DFT results

## RuAuAl2 [Cmmm, orthorhombic]
r2SCAN meta-GGA results
quadrupole coupling size (Al): 7.04 MHz
highest NQR line (Al): 1.94 MHz

## Sc6Pt5Ge [P2/m, monoclinic]
r2SCAN meta-GGA results
elastic constant (C46): 0.9 GPa

## C12H12N2O6 [P-1, triclinic]
r2SCAN+rVV10 results
distance to the next valence band: 0.01 eV

## Er3AlC [Pm-3m]
r2SCAN meta-GGA results
nearest neighbours (Er–C): 2.40 Å
nearest neighbours (Er–Al): 3.40 Å

## B4TeO8 [C2/c, monoclinic]
r2SCAN shifted to the HSE06 gap results
refractive index at 589 nm (along b): 1.86
refractive index at 589 nm (at 12° from c): 1.95
refractive index at 589 nm (at 36° from a): 2.00

## C13H8BrI2NO [P-1, triclinic]
r2SCAN+rVV10 results
mean Bader charge (C): 0.09 e
mean Bader charge (H): 0.14 e
mean Bader charge (O): -1.22 e
mean Bader charge (N): -1.34 e
mean Bader charge (I): 0.13 e
mean Bader charge (Br): -0.10 e

## SrMoO3 [C2/m, monoclinic]
r2SCAN+U results
mean Bader charge (Sr): 1.63 e
mean Bader charge (Mo): 2.33 e
mean Bader charge (O): -1.32 e

## In2UCl6 [P21/c]
r2SCAN+U results
electron density of states mass: 18 m_e
effective density of conduction states at 300 K: 1.9e+21 per cm³
distance to the next conduction band of its spin: 0.00 eV
distance to the conduction bottom of the other spin: 0.87 eV
hole mass: 21 m_e
hole density of states mass: 8.9 m_e

## C10H9NO3 [P-1, triclinic]
r2SCAN+rVV10 results
volume: 9 Å³ per atom
expt.: volume 9.70 Å³/atom (150 K, diffraction)

## Ca2Rh4IrB4 [Fmmm, orthorhombic]
r2SCAN meta-GGA results
permittivity at 633 nm (ε1): -0.13
permittivity at 633 nm (ε2): 21

## LiNpS2 [I41/amd, tetragonal]
r2SCAN shifted to the HSE06 gap results
theoretical onset above band gap: 0.11 eV
onset of direct absorption at 10 per μm: 1.16 eV
direct absorption at 589 nm: 14 per μm
efficiency of an ideal solar cell 0.5 μm thick by direct absorption: 27.9 %

## TaNbNiP [P21/m, monoclinic]
r2SCAN meta-GGA results
absorption of a small sphere in water (400 to 700 nm): 11 μm²/μm³
absorption of a small sphere in water (700 to 1350 nm): 4.1 μm²/μm³

## CaBiVO5 [Pbca]
r2SCAN meta-GGA results
theoretical band gap: 3.6 eV

## Ba2MgSn7 [P-4m2]
r2SCAN meta-GGA results
permittivity at 633 nm (ε1): 0.75
permittivity at 633 nm (ε2): 26

## LaZnBiO [P4/nmm, tetragonal]
r2SCAN meta-GGA results
field gradient Vzz (La): 12.3 ×10²¹ V/m²
field gradient's asymmetry (La): 0.00
quadrupole coupling size (La): 61.2 MHz
highest NQR line (La): 13.1 MHz
field gradient Vzz (Zn): -1.21 ×10²¹ V/m²
field gradient's asymmetry (Zn): 0.00

## CaEuPb2 [P4/mmm]
r2SCAN meta-GGA results
magnetic moment: 0.0 μB per atom

## LaPmBr5 [P21/m]
r2SCAN+rVV10 shifted to the HSE06 gap results
refractive index at long wavelengths: 2.35
electronic permittivity: 5.54
refractive index at 589 nm: 2.23
birefringence at long wavelengths: 0.374
birefringence at 589 nm: 0.284
onset of direct absorption at 1 per μm: 1.10 eV

## Y2Ni4GeP3 [P4mm]
r2SCAN meta-GGA results
volume: 14 Å³ per atom

## trirutile CoTa2O6
r2SCAN+U results
mean spins with what they induce (Co): 3 μB

## ScMgSn4 [I4/mcm, tetragonal]
r2SCAN meta-GGA results
interband ε2 (0.5 eV): 114
interband ε2 (0.75 eV): 57
interband ε2 (1 eV): 39
interband ε2 (1.25 eV): 37
interband ε2 (1.5 eV): 26
interband ε2 (2 eV): 20

## Sr2YMn2O7 [P21/m]
r2SCAN+U results
mean Bader basin volume (Sr): 15.3 Å³
mean Bader basin volume (Y): 12.9 Å³
mean Bader basin volume (Mn): 7.0 Å³
mean Bader basin volume (O): 12.6 Å³

## Fe5Ir7 [Cmmm, orthorhombic]
r2SCAN meta-GGA results
magnetisation: 0.16 T
spin polarisation at Fermi level: 8 %

## NbFeRh14 [P4/mmm]
r2SCAN meta-GGA results
theoretical band gap: 0.0 eV

## SrAgF4 [I41/a]
r2SCAN meta-GGA results
mean Bader basin volume (Ag): 17.2 Å³
mean Bader basin volume (Sr): 16.1 Å³
mean Bader basin volume (F): 14.0 Å³

## LaCu6Ga4 [P-6m2, hexagonal]
r2SCAN meta-GGA results
states at the Fermi level per eV per atom of its element (La 5d): 0.88
states at the Fermi level per eV per atom of its element (La 4f): 0.070
states at the Fermi level per eV per atom of its element (Cu 3d): 0.11
states at the Fermi level per eV per atom of its element (Ga 4s): 0.041
states at the Fermi level per eV per atom of its element (Ga 4p): 0.39

## Ni4PdPt4 [I4/mmm, tetragonal]
r2SCAN meta-GGA results
plasma frequency: 5.78 eV
rms Fermi velocity: 3.74 ×10⁵ m/s
resistivity times mean free path: 7.31 ×10⁻¹⁶ Ω m²
lowest plasma frequency: 5.65 eV
highest plasma frequency: 5.84 eV
resistivity times mean free path along best axis: 7.21 ×10⁻¹⁶ Ω m²

## Ba3In [P63/mmc, hexagonal]
r2SCAN meta-GGA results
width of hyperbolic range: 0.00 eV
mean interband ε2 from 800 to 2500 nm: 30

## Na2GeIr2S6 [C2/m, monoclinic]
r2SCAN + SOC results
valence spin splitting: 0.00 meV
valence spin splitting coefficient α: 0.00 eV Å
conduction spin splitting: 0.00 meV
conduction spin splitting coefficient α: 0.00 eV Å

## Pt3Si [P21/m, monoclinic]
r2SCAN meta-GGA results
unscreened plasma energy of free electrons: 4.60 eV
least unscreened plasma energy over polarisations: 3.83 eV
lowest plasmon: 22.74 eV
plasmonic quality −ε1/ε2 at 633 nm: 0.21
sunlight absorbed by an opaque piece: 40 %
daylight through a 10 nm film: 26 %

## Sc3Au2 [P4/mbm, tetragonal]
r2SCAN meta-GGA results
volume: 21 Å³ per atom

## SrCaSb [I4/mmm, tetragonal]
r2SCAN+rVV10 results
volume: 34 Å³ per atom

## Hf2Rh3Al [P-3m1, trigonal]
r2SCAN meta-GGA results
mean Bader basin volume (Hf): 12.8 Å³
mean Bader basin volume (Rh): 21.1 Å³
mean Bader basin volume (Al): 7.4 Å³